Calculated properties

Within DFT-LDA, Hf2Ti3Mo3N8 (Pm) (under an applied pressure of 15 GPa) is found to have a calculated VBM–CBM gap of 0.00 eV.
BAlNP (R3m) (biaxially strained by +2% in the (0001) plane) was studied in DFT (r2SCAN), where its calculated VBM–CBM gap equals 1.30 eV.
Within DFT (PBEsol), W2TiRuO8 (P2/m) (biaxially strained by +3% in the (001) plane) is found to have a cell volume per atom of 10.9 Å^3/atom.
Within DFT (PBE), MgO (Fm-3m) is found to have an orientationally averaged electronic relative permittivity ε_r,∞ of 3.240, a directionally averaged long-wavelength refractive index of 1.800 and a birefringence Δn (n_e − n_o) of 0.000. In the lab, it shows an electronic permittivity of 2.964 (cubic) and a refractive index of 1.74 (mean index).
Within DFT (PBEsol), In2AlAs3 (P3m1) is found to have a cell volume per atom of 26.3 Å^3/atom.
Within GFN1-xTB (tight binding), a 2D form of ZrSSe is found to have a m_h* (harmonic average over directions) of 0.484 m0.
Within DFT (PBE), a 2D form of Ga3Se2S (in-plane ε_xx = ε_yy = -1.5%) is found to have an average nearest-neighbor distance of 2.421 angstrom, a geometric thickness (center to center of the outermost atoms) of 4.986 angstrom, a shortest Se–X distance (X in the first shell) of 2.474 angstrom and a longest center-to-vertex distance in the Se coordination polyhedron of 2.485 angstrom.
Within PET-OMat-S (machine-learned potential), HfTi4N5 (I4/m) is found to have a cell volume per atom of 10.1 Å^3/atom.
Within SevenNet-0 (machine-learned potential), Mn3Pt (P-4m2) (biaxially strained by -1.5% in the (001) plane) (remark: doubtful) is found to have a cell volume per atom of 12.7 Å^3/atom. Experiment gives unstrained Mn3Pt (Pm-3m) a volume of 14.08 Å³/atom (diffraction).
Within RPBE, a sheet of ScSbSe2Te (+2% biaxial strain in its plane) (remark: doubtful) is found to have an E_vac − E_CBM of 5.00 eV.
Within MACE-MPA-0 (machine-learned potential), Ti2PdPtSi4 (Pm) (remark: doubtful: it relaxed to a cell whose proportions differ from the given one's by over 8%) is found to have a bulk modulus K of 109 GPa.
CrHfCN (P4/mmm) (on the lattice of TiHfCN) was studied in DFT (PBE), where its net magnetization equals 0.59 Bohr magnetons per atom.